Simulation summary

Task: estimate the DFT-PBEsol result for Zn2SiO4 (space group P-3m1).
Answer: volume 11 Å³/atom
Experimentally, Zn2SiO4 (R-3) has a volume of 12.46 Å³/atom (diffraction).

Task: estimate the DFT-r2SCAN result for Pb3SSe3Sn (space group Cm).
Answer: volume 28 Å³/atom

Task: estimate the WC result for Hg3MgTe4 (space group P-43m).
Answer: volume 35 Å³/atom

Q: What does WC give for N2OTaY (space group Pmc2_1)?
A: The volume is 12 Å³/atom.

Task: estimate the DFT-PBEsol result for LaMo2N6Y (space group Amm2) ((010) in-plane biaxial strain of -0.75%).
Answer: volume 14 Å³/atom

Q: What does MACE-MPA-0 (machine-learned potential) give for O6Si2Zr (space group C2/m)?
A: The volume is 10 Å³/atom.

Q: What does SOGGA give for ScPt5Si (space group P4/mmm)?
A: The volume is 15 Å³/atom.

Task: estimate the mBEEF result for delafossite CuGaO2.
Answer: volume 11 Å³/atom
In the lab, it shows a volume of 11.32 Å³/atom (diffraction).

Q: What does optB86b-vdW give for Nb2WMo (space group Fm-3m)?
A: The volume is 17 Å³/atom.

Task: estimate the DFT-r2SCAN result for CdCu4Sc (space group F-43m).
Answer: volume 14 Å³/atom

Task: estimate the OFR2 result for BeCu2GeSe2Te2 (space group C2).
Answer: volume 22 Å³/atom

Q: What does DFT-r2SCAN give for CsF6HgY (space group P312)?
A: The volume is 22 Å³/atom.

Task: estimate the r²SCAN+rVV10 result for N6Zn (space group C2) (uniaxial strain ε = +3% along [100]).
Answer: volume 14 Å³/atom

Task: estimate the DFT-HSE06 result for CuRhTe4 (space group P2/m) (uniaxial strain ε = -1.6% along [100]).
Answer: volume 25 Å³/atom

Task: estimate the DFT-r2SCAN result for InP.
Answer: volume 26 Å³/atom
In experiments on InP (F-43m), the volume is 25.27 Å³/atom (diffraction).

Task: estimate the DFT-PBEsol result for Pd4Al3Ga (space group Im-3m).
Answer: volume 14 Å³/atom

Q: What does DFT-r2SCAN give for AlRhH6 (space group R-3m)?
A: The volume is 7 Å³/atom.

Q: What does DFT-r2SCAN give for AgRhRuZr (space group F-43m)?
A: The volume is 16 Å³/atom.

Q: What does PET-MAD-S 1.6 (machine-learned potential) give for CdSe (space group P4_2/mnm)?
A: The volume is 30 Å³/atom.
In the lab, CdSe (P63mc) shows a volume of 28.05 Å³/atom (diffraction).

Task: estimate the DFT-PBEsol result for Heusler Co2GaHf (uniaxial strain ε = -3% along [111]).
Answer: volume 13 Å³/atom

Task: estimate the DFT-PBEsol result for Ir2LaZn2 (space group I4/mmm).
Answer: volume 18 Å³/atom

Task: estimate the DFT-r2SCAN result for K2Na2Te4Ti (space group C222).
Answer: volume 41 Å³/atom

Task: estimate the DFT-HSE06 result for Na4H3F (space group I4/mmm).
Answer: volume 13 Å³/atom

Task: estimate the HISS result for BiNbO4 (space group Cmc2_1) (uniaxial strain ε = +2.25% along [010]).
Answer: volume 14 Å³/atom
As measured, unstrained BiNbO4 (P-1) has a volume of 13.55 Å³/atom (diffraction).

Q: What does r²SCAN+D3(BJ) give for S3Sb2 (space group R-3m)?
A: The volume is 24 Å³/atom.
When S3Sb2 (Pnma) is measured, the volume is 24.37 Å³/atom (diffraction).

Task: estimate the DFT-PBEsol result for AlAsBSb (space group Pmm2) ((001) in-plane biaxial strain of +1%).
Answer: volume 21 Å³/atom

Q: What does DFT-r2SCAN give for Ti4C2GeZn (space group P-6m2)?
A: The volume is 13 Å³/atom.

Task: estimate the DFT-r2SCAN result for Al2Ir6Zn3Zr (space group Immm).
Answer: volume 14 Å³/atom

Task: estimate the HSE06+D3 result for rhombohedral In2S4Zn (space group R3m) ((0001) in-plane biaxial strain of +0.5%).
Answer: volume 23 Å³/atom
In the lab, unstrained In2S4Zn (R3m) shows a volume of 22.65 Å³/atom (diffraction).

Q: What does DFT-r2SCAN give for O3Pb2 (space group P2_1/c) (pressurized to 8 GPa)?
A: The volume is 14 Å³/atom.
When O3Pb2 (P21/c) at ambient pressure is measured, the volume is 15.28 Å³/atom (diffraction).

Q: What does GFN1-xTB (tight binding) give for Pt8Pd (space group I4/mmm)?
A: The volume is 17 Å³/atom.

Task: estimate the Stillinger-Weber (force field) result for Hg5S2Se3 (space group Imm2).
Answer: volume 27 Å³/atom